When antifluorite K2Se (Fm-3m) is calculated with DFT (PBEsol), the Poisson's ratio (Voigt–Reuss–Hill average) is 0.285, the polycrystalline longitudinal elastic wave velocity v$_l$ is 3.516 km s⁻¹, the v$_t$ (polycrystal) is 1.928 km s⁻¹ and the elastic-constant Debye temperature T$_D$ is 192.3 K.
When TiAl (P-3m1) (4 + 4 superlattice) is calculated with DFT (PBEsol), the resistivity ρ at 300 K is 47.8 micro-ohm cm. Measurements on TiAl (P4/mmm) find a resistivity of 31 μΩ cm (295 K).
We ran DFT (r2SCAN) on Ti$_2$Ga (P6$_3$/mmc) and found that its resistivity ρ at 300 K is 62.0 micro-ohm cm.
We ran DFT (r2SCAN) on B2 rhodium aluminide (P = 3 GPa) and found that its V/N is 13.0 A^3/atom.
We ran PET-OMat-S (machine-learned potential) on rock-salt strontium telluride (+1.6% (001) biaxial strain) and found that its orientation-averaged phonon thermal conductivity at 300 K is 6.373 W/m-K, its κ$_L$ (⊥ c, 300 K) is 5.868 W/m-K, its c-axis κ$_{lat}$ at 300 K is 7.384 W/m-K and its average κ$_L$ at 300 K (isotopically pure) is 6.550 W/m-K.
When InGaO$_3$ II (P = 3 GPa) is calculated with DFT (PBEsol), the a is 3.312 Å, the c-axis lattice parameter is 12.00 Å, the volumetric mass density is 6.775 g cm⁻³, the ⟨d$_{NN}$⟩ is 1.981 Å, the minimum distance from O to its nearest neighbors is 1.912 Å and the maximum first-shell O–neighbour separation r$_{max}$ is 2.181 Å. Measurements on InGaO3 (P63/mmc) at ambient pressure find a = 3.31, c = 12.039 Å (diffraction).
When beryllium (Be) (P6$_3$/mmc) (P = 3 GPa) is calculated with PET-OMAD-S (machine-learned potential), the incompressibility is 133 GPa. When Be (P63/mmc) at ambient pressure is measured, the bulk modulus is 115 GPa (polycrystal, grade I-701-H).
When GaAl$_2$PAs$_2$ (I$\bar{4}$m2) is calculated with PET-OMAD-S (machine-learned potential) (remark: without LO-TO splitting), the top zone-centre optical mode is 410 cm^-1.
We ran DFT (r2SCAN) on beta-brass (CuZn) (Pm$\bar{3}$m) (under biaxial strain of +2% in the (111) plane, other dimensions fixed) and found that its electronic DOS in a window of about ±0.2 eV centered on the Fermi energy is 0.238 states/eV per atom, its avg. Fermi velocity v$_F$ is 13.36 10⁵ m/s, its orientationally averaged unscreened plasma frequency is 9.828 eV, its unscreened plasma energy in the basal plane is 9.815 eV, its c-axis Drude plasma frequency is 9.854 eV and its orientation-averaged ρλ product is 7.176 10⁻¹⁶ Ω m².
We ran DFT (r2SCAN) on TiW2 (P-3m1) and found that its elastic-constant Debye temperature T$_D$ is 327.2 K.
We ran GFN1-xTB (tight binding) on wurtzite boron phosphide (P = 6 GPa) and found that its V/N is 11.6 A^3/atom. In the lab, BP (F-43m) at ambient pressure shows a volume of 11.68 Å³/atom (diffraction).
We ran DFT (PBEsol) on ordered FeSe$_{1.5}$S$_{0.5}$ (Pm) and found that its V/N is 15.2 A^3/atom.